{"compound": "Lu2NiMnO6", "space_group": "P21/c, no. 14", "method": "r2SCAN", "maximum local moment m_max [μB]": 2.56, "magnetization [T]": 0.00, "ferromagnetic stabilization energy relative to the lowest competing magnetic order [meV per magnetic atom]": -1, "measured": "saturation moment per atom = 0.52 μB (2.5 K, magnetometry)"}
{"compound": "K4V7O16", "space_group": "Cm, no. 8", "method": "r2SCAN+U", "remark": "the magnetic order is undecided", "maximum local moment m_max [μB]": 1.44, "magnetization [T]": 0.07, "ferromagnetic stabilization energy relative to the lowest competing magnetic order [meV per magnetic atom]": -3}
{"compound": "EuCo5P3", "space_group": "Cmcm, no. 63", "method": "PBE", "maximum local moment m_max [μB]": 6.59, "magnetization [T]": 0.00, "magnitude of the spin polarization at the Fermi level [%]": 0.0, "ferromagnetic stabilization energy relative to the lowest competing magnetic order [meV per magnetic atom]": -5}
{"compound": "Np3Ru2Hg", "space_group": "P4/mmm", "method": "PBE", "maximum local moment m_max [μB]": 4.09, "magnetization [T]": 0.60, "magnitude of the spin polarization at the Fermi level [%]": 47, "ferromagnetic stabilization energy relative to the lowest competing magnetic order [meV per magnetic atom]": -9}